Calculated properties

TlCuAgInCl6 (#146)
functional: PBEsol
enthalpy of formation: -0.83 eV/atom

Hg2SSe (#115)
functional: PBEsol
enthalpy of formation: -0.20 eV/atom

Sr3Ag2Sn2P4 (P-3m1)
functional: r2SCAN
enthalpy of formation: -0.57 eV/atom

ZnHgSi2O6 (#146)
functional: PBEsol
enthalpy of formation: -1.81 eV/atom

MgZn3S2Te2 (#160)
functional: vdW-DF3-opt1
enthalpy of formation: -0.66 eV/atom

InAl2BP4 (#160)
functional: MACE-MPA-0 (machine-learned potential)
enthalpy of formation: -0.20 eV/atom

GeGaAsS (#156)
functional: RPA@r2SCAN
enthalpy of formation: -0.43 eV/atom

Y2Ir6B (#225)
functional: r2SCAN+rVV10
enthalpy of formation: -0.70 eV/atom

LaZnPO (#166)
functional: HSE06
enthalpy of formation: -2.01 eV/atom

lanthanum(III) sulfide (#62)
functional: LDA
remark: doubtful: it includes the strain energy of another functional's geometry
enthalpy of formation: -2.33 eV/atom
measured: formation enthalpy -1184 kJ/mol, or -2.454 eV per atom

TaNb2Mo3 (#65)
functional: HSE06
enthalpy of formation: -0.16 eV/atom

BSbO4 (#216)
functional: PBEsol
enthalpy of formation: -1.46 eV/atom

MnPtBr6 (R-3)
functional: PBEsol
remark: not the ground state
enthalpy of formation: -0.54 eV/atom

BaSr2TiSn2O9 (#156)
functional: SevenNet-l3i5 (machine-learned potential)
enthalpy of formation: -2.50 eV/atom

NiPd5 (P-62m)
functional: PBEsol
remark: doubtful: two programs disagree under PBEsol
enthalpy of formation: 0.06 eV/atom

NiGe3Se2Te2 (#8)
functional: PBEsol
enthalpy of formation: -0.10 eV/atom